* hexagonal iron monoantimonide (#194): LDA (VWN) calculated bandgap energy 0.00 eV
* Ga5AsSb4 (I-4): DFT-PBEsol (remark: doubtful: the gap is so narrow that the bands may be crossed or inverted) calculated bandgap energy 0.05 eV [observed: GaAs0.2Sb0.8 (alloy, F-43m): band gap = 0.68 eV (polycrystal, 300 K, optical)]
* rhombohedral lanthanum aluminum oxide (#167): hybrid DFT (HSE06) calculated bandgap energy 5.54 eV [observed: band gap = 5.6 eV (perovskite)]
* trigonal Ge5Si3 (#156): GW (G₀W₀@PBE) calculated bandgap energy 0.81 eV
* delta-AuSn (#194): DFT (LDA) calculated bandgap energy 0.00 eV [observed: band gap = 0 eV (B8_1, a metal, no gap)]
* tetragonal Mg3Sn2O5 (#139): TPSS calculated bandgap energy 1.14 eV
* hexagonal caesium sulphide (#194), in the unit cell of Cs2Se: DFT-PBE calculated bandgap energy 1.79 eV
* PbF2 (P212121), +2.25% shear strain between [100] and [010]: B3LYP calculated bandgap energy 5.90 eV [observed: unstrained PbF2 (phase not stated): band gap = 5.8 eV (300 K)]
* rhombohedral KBiO2 (#166), P = 10 GPa: HSE06@PBE calculated bandgap energy 1.96 eV
* ZrSn2S3Se3, 2D sheet, in the unit cell of TiSn2S3Se3: DFT (r2SCAN) calculated bandgap energy 0.67 eV
* orthorhombic BaMgTe2O7 (#40), uniaxial strain ∥ [100]: +3%, transverse dimensions constant: LAK calculated bandgap energy 2.78 eV
* orthorhombic In4P3As (#38), uniaxial strain ∥ [001]: +2%, transverse dimensions constant: HSE06@PBE calculated bandgap energy 0.90 eV
* SnGe2SiO8 (P2/m), +1% biaxial strain in the (001) plane: GW (G₀W₀@PBEsol) calculated bandgap energy 3.60 eV
* tetragonal ZnSbAsO (#129), P = 6 GPa: DFT (LDA) calculated bandgap energy 0.00 eV
* orthorhombic MgZnF4 (#65), uniaxial strain ε = +1.6% along [010]: DFT (r2SCAN) calculated bandgap energy 5.82 eV
* trigonal Ru7Ir3 (#156): DFT-PBEsol calculated bandgap energy 0.00 eV
* NaCoF4 (Cmmm): HSEsol calculated bandgap energy 4.03 eV
* rhombohedral ZrTi3N4 (#166), (0001)-plane biaxial strain: -1.6%: DFT-PBE calculated bandgap energy 0.00 eV
* CuAlSe2 (Amm2), +2% biaxial strain in the (001) plane: DFT (LDA) calculated bandgap energy 0.00 eV [observed: unstrained CuAlSe2 (I-42d): band gap = 2.67 eV (direct)]
* chalcopyrite copper gallium selenide, P = 6 GPa: revPBE+D3(BJ) calculated bandgap energy 0.57 eV [observed: CuGaSe2 (I-42d) at ambient pressure: band gap = 1.68 eV (bulk)]
* orthorhombic SnSO5 (#62): PBE0 calculated bandgap energy 2.55 eV
* M'-YTaO4 (P2/c), at 5 GPa: PBE0@PBE calculated bandgap energy 6.62 eV [observed: YTaO4 (P2/c) at ambient pressure: band gap = 5.1 eV (powder, absorption edge and luminescence excitation)]
* tetragonal NaLaSn2S6 (#123): DFT-PBEsol calculated bandgap energy 0.00 eV
* triclinic Mg4SnGeSi2N8 (#1), uniaxial strain ε = +2.25% along [100]: DFT-PBE calculated bandgap energy 2.61 eV